DFT results

| Formula | Space group | Functional | Remark | Result | measured |
|---|---|---|---|---|---|
| MgFe2O4 | Imma | HSE | - | lattice parameter a 5.913 Å; lattice constant b 5.917 Å; c-axis lattice parameter 8.349 Å | - |
| ZrCl3 | P63/mcm | r2SCAN-L | - | lattice parameter a 6.506 Å; c-axis lattice parameter 6.023 Å | a = 6.383, c = 6.139 Å |
| beta-BeI2 | - | GGA-PBE | it relaxed far from the starting structure | lattice parameter a 13.233 Å | a = 12.19, c = 21.325 Å (diffraction) |
| TaCl4 | C2/m | vdW-DF3-opt2 | - | lattice parameter a 11.668 Å; lattice constant b 6.756 Å; c-axis lattice parameter 8.155 Å; β angle 131.85 ° | a = 11.898, b = 6.775, c = 8.145 Å (diffraction cell quoted from ICSD 402406, on the paper's own axes) |
| LiH | Fm-3m | rev-vdW-DF2 | - | lattice parameter a 4.006 Å | a = 4.075 Å (rock-salt) |
| CrF2 | P21/c | PBE0 | - | lattice parameter a 3.591 Å; lattice constant b 4.725 Å; c-axis lattice parameter 5.537 Å; β angle 121.50 ° | a = 3.505 Å (diffraction cell quoted from ICSD 31827, on the paper's own axes) |
| C15 HfV2 | Fd-3m | GGA-PBEsol | - | lattice parameter a 7.220 Å | a = 7.4 Å (C15 Laves, 298 K) |
| Y3Sc2Al3O12 garnet | - | GGA-PBEsol | - | lattice parameter a 12.290 Å | a = 12.271 Å (diffraction) |
| KBH4 | P42/nmc | BLYP | - | lattice parameter a 4.828 Å; c-axis lattice parameter 6.765 Å | a = 4.684, c = 6.571 Å (low-temperature tetragonal, below 197 K) |
| Fe2B2O5 | P-1 | r²SCAN | - | lattice parameter a 3.263 Å; lattice constant b 6.114 Å; c-axis lattice parameter 9.308 Å; interaxial angle alpha 104.12 °; β angle 90.45 °; unit-cell parameter γ 91.73 ° | a = 3.239, b = 6.168, c = 9.387 Å (single crystal, single-crystal X-ray diffraction, on the paper's own axes) |
| FePS3 | C2/m | r2SCAN+rVV10 | - | lattice parameter a 5.864 Å; lattice constant b 10.302 Å; c-axis lattice parameter 6.697 Å; β angle 107.30 ° | a = 5.939, b = 10.296, c = 6.716 Å (monoclinic layered, powder XRD, on the paper's own axes) |
| Th7Rh3 | P63mc | BEEF-vdW | - | lattice parameter a 10.079 Å; c-axis lattice parameter 6.328 Å | a = 10.028, c = 6.293 Å (diffraction) |
| tetragonal spinel LiZnNbO4 | P4322 | LDA | - | lattice parameter a 5.986 Å; c-axis lattice parameter 8.237 Å | a = 6.082, c = 8.403 Å (spinel) |
| NaAsS2 | P21/c | LDA | - | lattice parameter a 5.656 Å; lattice constant b 11.028 Å; c-axis lattice parameter 5.419 Å; β angle 92.37 ° | - |
| Dy4GaSbS9 | Aea2 | LDA | - | lattice parameter a 13.225 Å; lattice constant b 13.471 Å; c-axis lattice parameter 13.747 Å | a = 13.476, b = 13.81, c = 14.011 Å (293 K, diffraction, on the paper's own axes) |
| Cs2NaBiCl6 | Fm-3m | optB88-vdW | - | lattice parameter a 10.829 Å | a = 10.839 Å (cubic double perovskite, single crystal, 300 K, X-ray diffraction) |